We ran SevenNet-l3i5 (machine-learned potential) on Ru₂AsSi (space group Fm-3m, no. 225) and found that its G_Hill is 16.75 GPa, its modulus of elasticity (Hill average) is 48.98 GPa, its second-order elastic constant C11 is 258.7 GPa, its second-order elastic constant C12 is 190.6 GPa, its second-order elastic constant C44 is 9.96 GPa and its Poisson's ratio (Hill) is 0.462.

We ran MACE-MPA-0 (machine-learned potential) on Nb₄TaCrN₆ (space group P3m1, no. 156) and found that its G_Hill is 98.57 GPa, its modulus of elasticity (Hill average) is 268.3 GPa, its second-order elastic constant C11 is 553.6 GPa, its second-order elastic constant C12 is 215.6 GPa, its second-order elastic constant C13 is 171.3 GPa and its second-order elastic constant C33 is 673.4 GPa.

When 1T-HfS₂ (space group P-3m1, no. 164) is calculated with PBE+D3(BJ), the G_Hill is 29.01 GPa, the modulus of elasticity (Hill average) is 70.18 GPa, the second-order elastic constant C11 is 146.8 GPa, the second-order elastic constant C12 is 27.23 GPa and the second-order elastic constant C13 is 8.45 GPa.

We ran MACE-MPA-0 (machine-learned potential) on Zr2NbSnTe8 (space group P2/m) (remark: doubtful: it relaxed to a cell whose proportions differ from the given one's by over 8%) and found that its G_Hill is 9.53 GPa and its modulus of elasticity (Hill average) is 22.96 GPa.

We ran DFT (r2SCAN) on ordered CsCl₀.₅Br₀.₅ (space group Fm-3m, no. 225) and found that its G_Hill is 9.30 GPa, its modulus of elasticity (Hill average) is 23.56 GPa, its second-order elastic constant C11 is 33.33 GPa, its second-order elastic constant C12 is 8.60 GPa and its second-order elastic constant C44 is 7.67 GPa.

We ran MACE-MPA-0 (machine-learned potential) on GaInCu₂O₄ (space group P-3m1, no. 164) and found that its G_Hill is 43.82 GPa, its modulus of elasticity (Hill average) is 118.1 GPa, its second-order elastic constant C11 is 176.9 GPa, its second-order elastic constant C12 is 83.61 GPa, its second-order elastic constant C13 is 87.24 GPa and its second-order elastic constant C33 is 336.9 GPa.

When NbSi₄C₅ (space group P3m1, no. 156) is calculated with PET-OMAD-S (machine-learned potential), the G_Hill is 63.83 GPa, the modulus of elasticity (Hill average) is 173.5 GPa, the second-order elastic constant C11 is 392.7 GPa, the second-order elastic constant C12 is 87.13 GPa, the second-order elastic constant C13 is 116.5 GPa and the second-order elastic constant C33 is 428.4 GPa.

When ordered In₀.₅Ga₀.₅P (space group P3m1, no. 156) is calculated with PET-OMat-S (machine-learned potential), the G_Hill is 37.24 GPa, the modulus of elasticity (Hill average) is 93.87 GPa, the second-order elastic constant C11 is 116.3 GPa, the second-order elastic constant C12 is 45.33 GPa, the second-order elastic constant C13 is 29.60 GPa and the second-order elastic constant C33 is 146.9 GPa.

When CdHg₂SeTe₂ (space group Imm2, no. 44) is calculated with PET-OMat-S (machine-learned potential), the G_Hill is 14.12 GPa and the modulus of elasticity (Hill average) is 37.52 GPa.

When SnZrHfSiO₈ (space group Pmmm, no. 47) is calculated with MACE-MPA-0 (machine-learned potential), the G_Hill is 92.48 GPa, the modulus of elasticity (Hill average) is 241.7 GPa, the Poisson's ratio (Hill) is 0.306, the isotropic aggregate V_P is 7.185 km s⁻¹, the polycrystalline transverse sound velocity is 3.796 km s⁻¹ and the elastic Debye temperature θ_D is 555.9 K.

When La (space group Fm-3m, no. 225) (at 8 GPa) is calculated with MACE-MPA-0 (machine-learned potential), the G_Hill is 21.48 GPa, the modulus of elasticity (Hill average) is 58.11 GPa, the second-order elastic constant C11 is 78.77 GPa, the second-order elastic constant C12 is 59.38 GPa and the second-order elastic constant C44 is 36.29 GPa. When La (hcp, P63/mmc) at ambient pressure is measured, the Young's modulus is 38.4 GPa. When La (α, P63/mmc) at ambient pressure is measured, the shear modulus is 14.3 GPa (298 K).

We ran PET-MAD-S 1.6 (machine-learned potential) on Mg (space group Im-3m, no. 229) and found that its G_Hill is 16.66 GPa and its modulus of elasticity (Hill average) is 43.51 GPa. When Mg (P63/mmc) is measured, the shear modulus is 17.2 GPa (293 K, isotropic aggregate). When Mg (hcp, P63/mmc) is measured, the Young's modulus is 45 GPa (298 K).

We ran PET-MAD-S 1.6 (machine-learned potential) on Al₄P₂AsSb (space group Cm, no. 8) and found that its G_Hill is 38.11 GPa, its modulus of elasticity (Hill average) is 96.03 GPa, its Poisson's ratio (Hill) is 0.260, its empirically estimated Vickers hardness is 5.754 GPa, its isotropic aggregate V_P is 5.986 km s⁻¹ and its polycrystalline transverse sound velocity is 3.409 km s⁻¹.

When ordered Sc₀.₅Al₀.₅N (space group P4/mmm, no. 123) is calculated with DFT-PBEsol, the G_Hill is 177.7 GPa, the modulus of elasticity (Hill average) is 422.7 GPa, the second-order elastic constant C11 is 487.3 GPa, the second-order elastic constant C12 is 65.07 GPa and the second-order elastic constant C13 is 133.3 GPa.

When ordered Mg₀.₅Zn₀.₅Se (space group Cm, no. 8) is calculated with MACE-MPA-0 (machine-learned potential), the G_Hill is 19.61 GPa, the modulus of elasticity (Hill average) is 51.94 GPa, the Poisson's ratio (Hill) is 0.324, the isotropic aggregate V_P is 4.327 km s⁻¹, the polycrystalline transverse sound velocity is 2.206 km s⁻¹ and the elastic Debye temperature θ_D is 250.0 K.

We ran DFT-PBE on double perovskite NbYBa₂O₆ and found that its G_Hill is 78.27 GPa, its modulus of elasticity (Hill average) is 196.8 GPa, its second-order elastic constant C11 is 264.7 GPa, its second-order elastic constant C12 is 70.28 GPa and its second-order elastic constant C44 is 67.70 GPa. In the lab, it shows a Young's modulus of 217 GPa (nanoindentation).

We ran PET-OMAD-S (machine-learned potential) on wurtzite CdSe (space group P63mc) and found that its G_Hill is 14.21 GPa, its modulus of elasticity (Hill average) is 39.01 GPa, its second-order elastic constant C11 is 70.73 GPa, its second-order elastic constant C12 is 44.71 GPa, its second-order elastic constant C13 is 37.24 GPa and its second-order elastic constant C33 is 82.02 GPa. Experimentally, CdSe (P63mc) has a shear modulus of 15.3 GPa, a Young's modulus of 50 GPa, a C11 of 74.9 GPa (wurtzite, single crystal, 298 K, adiabatic), a C12 of 45.2 GPa (hexagonal, single crystal, constant electric field), a C13 of 39.3 GPa (single crystal, 298 K) and a C33 of 81.7 GPa (hexagonal, 298 K, ultrasound).

We ran PBE+D3(BJ) on BiSbS₂I₂ (space group Pmn2₁, no. 31) and found that its G_Hill is 12.57 GPa, its modulus of elasticity (Hill average) is 31.72 GPa and its Poisson's ratio (Hill) is 0.261.

We ran Stillinger-Weber (force field) on ZnCd₅S₅Se (space group P3m1, no. 156) and found that its G_Hill is 39.89 GPa, its modulus of elasticity (Hill average) is 99.07 GPa, its second-order elastic constant C11 is 119.7 GPa, its second-order elastic constant C12 is 39.25 GPa, its second-order elastic constant C13 is 33.57 GPa and its second-order elastic constant C33 is 123.5 GPa.

When ZnAg (space group Pm-3m, no. 221) (on the lattice of AgCd) is calculated with PET-OMat-S (machine-learned potential), the G_Hill is 7.22 GPa, the modulus of elasticity (Hill average) is 19.83 GPa, the second-order elastic constant C11 is 26.91 GPa, the second-order elastic constant C12 is 25.52 GPa, the second-order elastic constant C44 is 20.83 GPa and the Poisson's ratio (Hill) is 0.373. Experimentally, unstrained ZnAg (Pm-3m) has a C11 of 101.9 GPa (ultrasonic pulse-echo data of Matsuo 1980) and a C44 of 54.8 GPa (ultrasonic pulse-echo data of Matsuo 1980).

When PbCd₇ (space group P4/mmm, no. 123) is calculated with PET-OMat-S (machine-learned potential), the G_Hill is 3.72 GPa, the modulus of elasticity (Hill average) is 10.78 GPa, the second-order elastic constant C11 is 46.10 GPa, the second-order elastic constant C12 is 31.32 GPa, the second-order elastic constant C13 is 31.90 GPa and the second-order elastic constant C33 is 42.29 GPa.

When GaIn₂P₃ (space group I-4m2, no. 119) (on the lattice of In2GaAs3) is calculated with PET-OMat-S+D3(BJ) (machine-learned potential) (remark: doubtful: a control may not isolate what it is meant to, or may not be quite as described), the G_Hill is 33.09 GPa, the modulus of elasticity (Hill average) is 76.29 GPa, the second-order elastic constant C11 is 84.91 GPa, the second-order elastic constant C12 is 3.12 GPa, the second-order elastic constant C13 is 21.01 GPa and the second-order elastic constant C33 is 69.45 GPa.

We ran MACE-MPA-0 (machine-learned potential) on Pt₅PdGeSi₅ (space group Pmm2, no. 25) and found that its G_Hill is 65.14 GPa, its modulus of elasticity (Hill average) is 174.2 GPa, its second-order elastic constant C11 is 224.8 GPa, its second-order elastic constant C12 is 145.3 GPa, its second-order elastic constant C13 is 126.5 GPa and its second-order elastic constant C33 is 388.5 GPa.

When Ta₃Hf₂C₅ (space group R-3m, no. 166) is calculated with SevenNet-l3i5 (machine-learned potential), the G_Hill is 163.5 GPa, the modulus of elasticity (Hill average) is 413.2 GPa, the second-order elastic constant C11 is 492.6 GPa, the second-order elastic constant C12 is 173.0 GPa, the second-order elastic constant C13 is 201.0 GPa and the second-order elastic constant C33 is 490.6 GPa.